r²SCAN gives tetragonal SrPd₂As₂ (space group I4/mmm) (at 2 GPa) a volume of 19.5 Å³ per atom. SevenNet-0+D3(BJ) (machine-learned potential) predicts that rhombohedral InGaAl₂O₆ (space group R3) (-3% uniaxial strain along [11-20]) has a volume of 9.7 Å³ per atom. MACE-MPA-0 (machine-learned potential) gives VAlO3 (space group R-3) (-3% biaxial strain in the (0001) plane) a volume of 9.3 Å³ per atom. GGA-PBEsol gives tetragonal MoFeGa (space group I4mm) (+2.4% uniaxial strain along [001]) (remark: doubtful) a volume of 13.0 Å³ per atom. GGA-PBE predicts that tetragonal NiCuAl₂ (space group P4/mmm) (-1.5% biaxial strain in the (110) plane) has a volume of 12.4 Å³ per atom. GGA-PBEsol predicts that tetragonal La₂AuAgSb₄ (space group P4̄m2) has a volume of 25.4 Å³ per atom. In the lab, ZnO (P63mc) shows a volume of 11.90 Å³/atom (293 K, diffraction). GGA-PBE predicts that wurtzite ZnO (space group P63mc) has a volume of 12.4 Å³ per atom. PBE+D3(BJ) gives epsilon-InSe (space group P-6m2) a volume of 29.0 Å³ per atom.